{"formula": "delta1-MoN", "xc": "optB88-vdW", "atomic volume [Å³ per atom]": 10.3, "experiment": "MoN (P63mc): volume 10.01 Å³/atom (diffraction)"}
{"formula": "ordered HgS₀.₂₅Se₀.₇₅", "sg": "Cm, No. 8", "xc": "PBE+D3", "remark": "doubtful: it includes the strain energy of another functional's geometry", "E_form [eV/atom]": -0.16}
{"formula": "α-MoSi2", "sg": "I4/mmm", "case": "at 8 GPa", "xc": "PET-OMat-S (machine-learned potential)", "atomic volume [Å³ per atom]": 13.1, "experiment": "MoSi2 (I4/mmm) at ambient pressure: volume 13.42 Å³/atom (diffraction)"}
{"formula": "Rb₂Sn₂O₃", "sg": "R3̄m, No. 166", "case": "+1% biaxial strain in the (0001) plane, other dimensions held", "xc": "GGA-PBE", "average nearest-neighbor distance ⟨d_NN⟩ [Å]": 2.392, "minimum distance from O to its nearest neighbors [Å]": 2.092, "maximum distance from O to its first-shell neighbors [Å]": 2.092}
{"formula": "InSbS3", "case": "sheet, on the lattice of InSbSe3", "xc": "GGA-PBEsol", "average nearest-neighbor distance ⟨d_NN⟩ [Å]": 2.662, "separation of the outermost nuclei along the surface normal [Å]": 5.860, "average distance from the S site to its first coordination shell [Å]": 2.737}
{"formula": "VReSe2S2", "case": "sheet, +0.5% uniaxial strain in its plane, at right angles to a shortest lattice vector", "xc": "PET-OMAD-S+D3(BJ) (machine-learned potential)", "strain energy [meV per atom]": 0.288, "uniaxial stress as force per unit width (positive for tension) [N/m]": 0.577}
{"formula": "Pb₃ZnS₄", "sg": "R3̄m, No. 166", "xc": "PET-OMat-S (machine-learned potential)", "remark": "without LO-TO splitting", "top zone-centre optical mode [1/cm]": 245}
{"formula": "hexagonal close-packed Ag", "case": "+1.2% biaxial strain in the (10-10) plane", "xc": "optB88-vdW", "calculated band gap [eV]": 0.00, "experiment": "unstrained Ag (phase not stated): band gap 0 eV (a metal, no gap)"}
{"formula": "rhombohedral BaTiO₃", "xc": "WC", "orientationally averaged effective hole mass (harmonic average) [mₑ]": 1.558}
{"formula": "K2AuF5", "sg": "Cmcm", "xc": "PBE+D3(BJ)", "remark": "doubtful", "orientationally averaged effective hole mass (harmonic average) [mₑ]": 2.982}
{"formula": "2H-ZnS", "case": "+1.6% uniaxial strain along [11-20]", "xc": "Stillinger-Weber (force field)", "remark": "without LO-TO splitting", "top zone-centre optical mode [1/cm]": 472, "experiment": "unstrained ZnS (F-43m): highest zone-centre phonon 277.5 cm⁻¹ (16 K, Raman scattering)"}
{"formula": "ordered MoSe₁.₇₅S₀.₂₅", "case": "freestanding sheet", "xc": "GGA-PBEsol", "lattice parameter a [Å]": 6.503, "average nearest-neighbor distance ⟨d_NN⟩ [Å]": 2.473, "separation of the outermost nuclei along the surface normal [Å]": 3.374}
{"formula": "LiNa₂CuSe₂", "sg": "P6̄m2, No. 187", "xc": "PET-OMAD-S (machine-learned potential)", "remark": "without LO-TO splitting", "top zone-centre optical mode [1/cm]": 460}
{"formula": "InGaAlP₃", "sg": "Cm, No. 8", "xc": "GGA-PBEsol", "calculated smallest direct gap [eV]": 1.590}
{"formula": "CrMoN₂", "sg": "P3m1, No. 156", "case": "-1% biaxial strain in the (0001) plane", "xc": "PET-OMat-S (machine-learned potential)", "atomic volume [Å³ per atom]": 9.0}
{"formula": "ZrTe₂", "sg": "P3̄m1, No. 164", "case": "+0.75% biaxial strain in the (0001) plane", "xc": "DFT-LDA", "density of states N(E) averaged over approximately E_F ± 0.2 eV [states/eV per atom]": 0.328, "Fermi-surface average of v_F [10⁵ m/s]": 5.362, "strain energy [meV per atom]": 0.825, "avg. in-plane stress (+ = tension) [GPa]": 0.682}